First-principles data

Formula; Symmetry; Case; Method; Remark; Result; experiment
monoclinic Mo3ReS4Te4; Pm; +0.8% biaxial strain in the (001) plane; rev-vdW-DF2; -; theoretical energy band gap 0.00 eV; -
CdZnSSe; P3m1; -1% biaxial strain in the (0001) plane; DFT-PBEsol; -; "cell parameter a 3.976 angstrom; cell parameter along the c axis 20.34 angstrom; crystal density 5.168 g/cc; ⟨dNN⟩ 2.443 angstrom; shortest Zn–neighbor distance in the first coordination shell 2.324 angstrom; maximum first-shell bond length around zinc 2.432 angstrom"; -
cubic ZrZn3; Pm-3m; on the lattice of ZrHg3; r²SCAN+rVV10; -; "average DOS within approximately ±0.2 eV of the Fermi level 0.784 states/eV per atom; ⟨vF⟩ 4.034 10⁵ m/s"; -
HAlO2; Pmmn; -; PBEsol+D3(BJ); -; formation energy -2.34 eV per atom; HAlO2 (boehmite, Cmcm): formation enthalpy = -990.4 kJ/mol (298.15 K)
ScBa2TaO6; P4/mmm; P4/mmm order with 67% unlike pairs; PW91; -; CBM effective mass 0.59 mₑ; -
orthorhombic SrMgH4; Cmc21; at 4 GPa; DFT-PBE; -; "cell parameter a 3.911 angstrom; lattice parameter b 13.02 angstrom; cell parameter along the c axis 5.388 angstrom; crystal density 2.807 g/cc; ⟨dNN⟩ 1.963 angstrom; shortest Sr–neighbor distance in the first coordination shell 2.364 angstrom"; SrMgH4 (Cmc21): a = 3.966, b = 13.685, c = 5.575 Å (295 K, neutron powder diffraction, on the paper's own axes)
rhombohedral NiCdTi2O6; R3; -; DFT-PBEsol; -; "crystal density 5.630 g/cc; ⟨dNN⟩ 1.927 angstrom; cell parameter a 5.133 angstrom; cell parameter along the c axis 14.07 angstrom; ⟨dNN⟩ (Cd site, 6-fold coordination) 2.289 angstrom"; -
rhombohedral ScGaO3; R3c; -; DFT-PBEsol; without LO-TO splitting; highest-frequency Γ mode without LO–TO splitting 644 cm^-1; -
GaBP2; P3m1; -; DFT (LDA); doubtful: the gap is so narrow that the bands may be inverted; CBM effective mass 0.32 mₑ; -
Al2PSb; R3m; +1% biaxial strain in the (0001) plane; DFT-HSE06; -; theoretical Eg^dir 1.026 eV; -
NiCu5; P4/mmm; -; MACE-MPA-0 (machine-learned potential); -; V/N 11.9 A^3/atom; -
Y; Im-3m; at 6 GPa; DFT-PBE; -; "average DOS within approximately ±0.2 eV of the Fermi level 2.312 states/eV per atom; ⟨vF⟩ 2.953 10⁵ m/s; ΔH relative to the hexagonal close-packed structure 118.2 meV/atom"; -
MoP; P-6m2; -1.6% uniaxial strain along [0001]; DFT-r2SCAN; -; theoretical energy band gap 0.00 eV; unstrained MoP (P-6m2): band gap = 0 eV (a metal, no gap)
CdMnSSe; Cm; -; PET-OMat-S (machine-learned potential); doubtful; bulk modulus B0 50 GPa; -
tetragonal In7AlP8; P-42m; -; PET-OMat-S (machine-learned potential); without LO-TO splitting; highest-frequency Γ mode without LO–TO splitting 395 cm^-1; -
orthorhombic BaSO4 (barium sulfate); Cmcm; -; DFT-PBEsol; -; θD from elastic constants 275.1 K; -
BaPbTi2O6; Amm2; +1.6% uniaxial strain along [001]; MACE-MPA-0 (machine-learned potential); -; "strain energy per atom 1.078 meV/atom; σ_uniaxial (tensile > 0) 1.550 GPa"; -
orthorhombic Cr2Ni3O8; Cmce; -; DFT-r2SCAN; -; magnetic moment per atom 0.49 μB per atom; -
hexagonal HfVN2; P-6m2; -; SevenNet-0 (machine-learned potential); -; V/N 10.2 A^3/atom; -
trigonal Hf3Ta2Se8Te2; P3m1; -; DFT-PBE; -; average DOS within approximately ±0.4 eV of the Fermi level 0.373 states/eV per atom; -
trigonal InY2AlN4; P3m1; -0.5% biaxial strain in the (0001) plane; WC; -; theoretical energy band gap 1.15 eV; -
ZB gallium arsenide; -; -; WC; -; V/N 23.1 A^3/atom; volume = 22.59 Å³/atom (diffraction)
monoclinic MgHfSi2O7; C2; +2.4% biaxial strain in the (010) plane; r²SCAN+D3(BJ)-ATM; -; CBM effective mass 0.60 mₑ; -
tetragonal Sr2AsNbO6; P4/mmm; -; SevenNet-l3i5 (machine-learned potential); -; bulk modulus B0 124 GPa; -